PET-OMat-S (machine-learned potential) predicts that orthorhombic MnHgS$_{2}$ (No. 26) (remark: not the ground state) has an average volume per atom of 24.3 A^3/atom. PBEsol gives Lu3N2 (R-3m) an average volume per atom of 16.1 A^3/atom. revTPSS predicts that WMoAl2 (Pmmm) has an average volume per atom of 15.1 A^3/atom. HSE06 predicts that monoclinic LuH$_{2}$Se$_{2}$Cl (No. 11) has an average volume per atom of 21.5 A^3/atom. HSE06 predicts that tetragonal ScPtNiZn (No. 119) has an average volume per atom of 14.7 A^3/atom. OFR2 predicts that ZrRhPt (P63/mmc) has an average volume per atom of 16.3 A^3/atom. HISS predicts that Ca2Ga3 (Immm) has an average volume per atom of 23.3 A^3/atom. PET-OMAD-S (machine-learned potential) gives cubic Nb$_{3}$Rh (No. 225) an average volume per atom of 16.4 A^3/atom. In the lab, Nb3Rh (Pm-3n) shows a volume of 16.73 Å³/atom (diffraction). LDA gives rhombohedral LiSnAs (No. 166) (-3% (10$\bar{1}$0) biaxial strain) an average volume per atom of 20.3 A^3/atom. r2SCAN predicts that tetragonal MgY$_{2}$GeN$_{4}$ (No. 121) has an average volume per atom of 15.0 A^3/atom. r2SCAN predicts that bismuth-I (ε_[1$\bar{1}$00] = -1.5%, uniaxial) has an average volume per atom of 36.6 A^3/atom. When unstrained Bi (R-3m) is measured, the volume is 35.07 Å³/atom (78 K, diffraction). PET-OMat-S (machine-learned potential) gives h-TiAl$_{2}$ an average volume per atom of 15.9 A^3/atom. Experimentally, TiAl2 (Cmmm) has a volume of 16.09 Å³/atom (diffraction). r2SCAN predicts that cubic Mg$_{4}$Au$_{4}$Cd$_{3}$Ga (No. 215) has an average volume per atom of 21.6 A^3/atom. PET-OMat-S (machine-learned potential) gives tetragonal Na$_{2}$LiPSe$_{4}$ (No. 82) an average volume per atom of 25.4 A^3/atom. HSE06 predicts that rhombohedral VFe$_{4}$AlSi$_{2}$ (No. 166) has an average volume per atom of 10.5 A^3/atom. r2SCAN-L predicts that tetragonal Ba$_{2}$Ca$_{2}$P$_{2}$O (No. 139) has an average volume per atom of 25.5 A^3/atom.